Simulation summary

| compound | space group | case | method | remark | result | experimental value |
|---|---|---|---|---|---|---|
| Na₂MgC₂O₆ | R-3, #148 | - | r2SCAN | - | net magnetization 0.00 μ_B/atom | - |
| NiMg₃O₄ | Pm-3m, #221 | - | HSE06 | - | net magnetization 0.00 μ_B/atom | - |
| Li8Fe4O11 | P1 | - | r2SCAN+U | - | net magnetization 0.00 μ_B/atom | - |
| OsMg₂H₄ | Cmcm, #63 | - | r2SCAN+rVV10 | - | bulk modulus 77 GPa | - |
| Bi2InSe4I | Cmcm | - | r2SCAN+rVV10 | - | net magnetization 0.00 μ_B/atom | - |
| CoFe₃ | P4/mmm, #123 | (210) surface | r2SCAN | - | specific surface energy 2.82 J/m^2 | - |
| MnP-type iron(III) phosphide | - | (101) surface | r2SCAN | - | specific surface energy 1.77 J/m^2 | - |
| Sn₂MnLu₂ | C2/m, #12 | - | r2SCAN | - | density ρ 9.07 g/cm3; decomposition energy ΔEd (compound minus competing phases) 18 meV atom⁻¹; cohesive energy Ec 4.23 eV atom⁻¹; DOS at EF 0.35 per eV per atom | - |
| γ-tellurium(IV) oxide | - | - | r2SCAN | - | atomic volume 15.8 Å³/atom | volume = 15.23 Å³/atom (diffraction) |
| VRb₂O₃ | Cmcm, #63 | - | HSE06 | the magnetic order is undecided | net magnetization 0.17 μ_B/atom | - |
| Ti₃O₁₃P₃ | P2₁/m, #11 | - | derived from the RPA on the spins' coupling (on r2SCAN+U's orbitals) | - | ΔE_RPA = E(FM) − E(lowest antiparallel order) 24 meV per magnetic atom | - |
| BaO₃ | Aea2, #41 | - | r2SCAN | - | net magnetization 0.00 μ_B/atom | - |
| SbAsTeSe₂ | R3m, #160 | - | r2SCAN+rVV10 | - | theoretical energy gap 0.28 eV | - |
| V₄CaO₉ | P4/n, #85 | - | r2SCAN+U | - | shear modulus G 47 GPa; Young's modulus 113 GPa | - |
| Zn₂Ge₂AsP₃ | C2, #5 | - | r2SCAN | - | net magnetization 0.00 μ_B/atom | - |
| Al₁₀MgO₁₆ | R3m, #160 | - | the RPA on formation and cohesion (on r2SCAN's orbitals) | - | RPA energy of formation ΔEf -3.36 eV atom⁻¹; RPA atomization energy per atom 6.06 eV atom⁻¹ | - |
| O'3-sodium nickel dioxide | C2/m, #12 | - | r2SCAN | - | atomic volume 9.8 Å³/atom | volume = 9.98 Å³/atom (diffraction) |
| GaV2O5 | P-1 | - | r2SCAN+U | - | net magnetization 0.00 μ_B/atom | - |
| magnesium zirconium trioxide | R3c, #161 | - | the RPA on formation and cohesion (on r2SCAN's orbitals) | - | RPA atomization energy per atom 6.32 eV atom⁻¹ | - |
| Y5AsSe4 | Immm | - | the RPA on the bulk modulus (on r2SCAN's orbitals) | - | RPA bulk modulus 85.4 GPa | - |
| GaPdLu | P-62m, #189 | - | r2SCAN | - | theoretical energy gap 0.00 eV | - |
| Fe8Co2Ge | C2/m | - | r2SCAN | - | shear modulus G 76 GPa; Young's modulus 198 GPa | - |
| InTi₃C₂ MAX phase | - | - | r2SCAN | - | shear modulus G 122 GPa; Young's modulus 292 GPa | - |
| anti-Ruddlesden-Popper Ca₄Sb₂O | - | - | G0W0 from HSE06 with spin-orbit coupling | - | E_inv (G0W0, negative for inverted bands) 2.33 eV; classification margin from one-shot GW 2.33 eV | - |